Computed values

Sc₂O₃ (C2/m, No. 12) | rigid-ion Morse (force field) | volume 12.2 Å³ per atom [observed: Sc2O3 (Ia-3): volume = 11.92 Å³/atom (diffraction)]
Cu₂WS₂Se₂ (Fmm2, No. 42), at 4 GPa | PBE+D3(BJ) | volume 19.6 Å³ per atom
LuPb₂AsO₆ (P4/mmm, No. 123), at 15 GPa | PET-MAD-S 1.6 (machine-learned potential) | volume 12.2 Å³ per atom
CuTlO₂ (P6₃/mmc, No. 194) | LDA | volume 14.7 Å³ per atom
Co₂Si (Fm3̄m, No. 225), no spin | LDA | volume 11.5 Å³ per atom [observed: Co2Si (Pnma): volume = 10.89 Å³/atom (diffraction)]
B20 CoSi (P213) | WC | volume 10.6 Å³ per atom
In2NSb (P3m1) | LDA | volume 22.9 Å³ per atom
Bi₈Te₉ (R3̄m, No. 166), +0.75% uniaxial strain along [11-20] | GFN1-xTB (tight binding) | volume 30.9 Å³ per atom [observed: unstrained Bi8Te9 (R-3m): volume = 34.02 Å³/atom (diffraction)]